trigonal Sn5Si10C (P3m1, No. 156)
functional: HSEsol
calculated band gap: 0.00 eV

cubic Cu3LaO4 (Pm-3n, No. 223), under 8 GPa pressure
functional: r²SCAN
lattice constant a: 5.658 Å
density: 7.215 g/cm³
mean distance to the nearest neighbour: 2.057 Å
shortest distance from La to its first shell of neighbours: 2.450 Å
longest distance from La to its first shell of neighbours: 2.450 Å
change in volume: -4.306 %

trigonal HgCd5S5Te (P3m1, No. 156), under 2 GPa pressure
functional: GGA-PBEsol
volume: 25.3 Å³/atom

tetradymite-type Bi2Se2Te, +4.5% biaxial strain parallel to (11-20)
functional: HSE06+D3
calculated smallest direct gap: 1.426 eV
hole mass (harmonic mean over directions): 0.549 m_e
energy relative to the unstrained cell: 18.37 meV/atom
mean in-plane stress, positive in tension: 1.846 GPa
observed: unstrained Bi2Se2Te (alloy, R-3m): band gap = 0.25 eV (ARPES at 10-80 K)